- portlandite CaH2O2: HSE06 calculated Eg 6.13 eV
- HgZn6Se7 in R3m: vdW-DF calculated Eg 0.58 eV
- Mg3WPt12 in P4/mmm: TPSS calculated Eg 0.00 eV
- MgCdSe2 in Amm2, in the MgCdTe2 lattice: HSE06 calculated Eg 1.87 eV
- Ni2SnSb in Amm2: mBEEF calculated Eg 0.00 eV
- MgZrO3 in P4mm: LDA+U calculated Eg 2.32 eV
- SnGe3P4 in C2/m: HSE12s calculated Eg 0.21 eV
- Ag2Cu2AlInGa2Se4Te4 in C2, +2% biaxial strain in the (100) plane: PBEsol calculated Eg 0.15 eV
- Al3BNAs3 in Cm: HSE06 calculated Eg 0.00 eV
- MgPd5Hg2 in I4/mmm: HSE06 calculated Eg 0.00 eV
- BaMn2Sn2 in I4/mmm: PBEsol calculated Eg 0.00 eV
- 1T-PtSe2 in P-3m1, +1% uniaxial strain along [11-20], other dimensions held: LDA calculated Eg 0.00 eV; vs experimental value: PtSe2 (1T, P-3m1): band gap = 0.62 eV (film, bilayer, scanning tunneling spectroscopy)
- CoRu2 in Cmcm: r2SCAN calculated Eg 0.00 eV
- Fe3Ir4Si in I4/mmm: HSE06 calculated Eg 0.00 eV
- La2GeCl2 in R-3m, biaxial ε∥ = +0.8%, (0001) plane: HSE06+D3 calculated Eg 0.83 eV
- SrPbLa2CoTe2O12 in R3, in the BaSrLa2CoTe2O12 lattice: HSE06 calculated Eg 3.77 eV
- C18H10Cl2O2S2 in P-1, under 2 GPa: HSE06+D3 calculated Eg 1.94 eV; vs experimental value: C18H10Cl2O2S2 (P-1) at ambient pressure: optical gap = 2.08 eV (295 K, optical spectroscopy)
- HfMo3S6Te2 in P3m1: LAK calculated Eg 0.00 eV
- Ca2Ag8BiSb in P-4m2, [100]–[001] shear strain: +6.75%: HSE06 calculated Eg 0.00 eV
- La3Ni2N6 in I4/mmm: AM05 calculated Eg 0.00 eV
- CsLiZrF6 in P312, -3% biaxial strain in the (0001) plane: GW (G0W0@r²SCAN) calculated Eg 10.70 eV
- Pb3CdTe4 in R-3m, biaxial ε∥ = +2.4%, (0001) plane: HSE12+SOC calculated Eg 0.57 eV
- Cr3C2 in Cmcm, +2.4% uniaxial strain parallel to [010]: HSE12 calculated Eg 0.00 eV; vs experimental value: unstrained Cr3C2 (Pnma): band gap = 0 eV (metallic, no gap)
- δ-Pd2Al3: AM05 calculated Eg 0.00 eV
- Y6AsP4Bi in C2/m: HSE06 calculated Eg 0.00 eV
- LaLu2TaO7 in Cmcm: r²SCAN0 calculated Eg 6.21 eV
- FePd2Cu in I4/mmm, two-up, two-down spin sequence: HSE06 calculated Eg 0.00 eV
- Pb3Si4C5 in P3m1: HSE06 calculated Eg 0.00 eV
- oxammite (C2H10N2O5): HSE06+D3(BJ) calculated Eg 5.14 eV
- C3H6N6O5 in P21/c, under 1.5 GPa: TM calculated Eg 2.07 eV
- LaIrSbO6 in P312, biaxial ε∥ = -4.5%, (0001) plane: LDA calculated Eg 0.00 eV
- HfTa2Te6 in C2/m: LDA calculated Eg 0.00 eV